| Compound | Symmetry | Case | experiment | Functional | Average volume per atom [A^3/atom] |
|---|---|---|---|---|---|
| Al5In2AsSb4P2 | #8 | -1% strain applied along the [100] axis | - | MACE-MPA-0 (machine-learned potential) | 27.3 |
| beta-trisilicon tetranitride | - | +1.6% strain applied along the [0001] axis | unstrained Si3N4 (P63/m): volume = 10.40 Å³/atom (295 K, diffraction) | MACE-MPA-0 (machine-learned potential) | 10.7 |
| Al2Ni5Pt | #166 | 4 GPa | - | MACE-MPA-0 (machine-learned potential) | 11.9 |
| cubic perovskite lead metastannate | #221 | 9 GPa | PbSnO3 (Fd-3m) at ambient pressure: volume = 15.39 Å³/atom (diffraction) | SevenNet-l3i5 (machine-learned potential) | 13.3 |
| MgSr2Ge2O7 | #113 | +0.5% strain applied along the [001] axis | - | PBEsol | 14.8 |
| SrMn2Ge2O8 | P1 | - | - | PBE+U | 14.6 |
| InGa2AlSb4 | R3m | -1% uniaxial strain along [11-20] | - | LDA | 29.3 |
| CdZnTe2 | P3m1 | - | - | CHGNet 0.3.0 (machine-learned potential) | 32.7 |
| ZrSiO4 | I41/amd | - | volume = 10.93 Å³/atom (diffraction) | PET-OMAD-S+D3(BJ) (machine-learned potential) | 10.8 |
| NiPd2PtSi4 | #6 | -2.4% (001) biaxial strain | - | PBE | 14.1 |
| caesium | #229 | -1.6% strain applied along the [001] axis | unstrained Cs (Im-3m): volume = 111.66 Å³/atom (78 K, diffraction) | r2SCAN | 122.8 |
| Sr | Fm-3m | - | volume = 56.32 Å³/atom (diffraction) | PBEsol | 51.6 |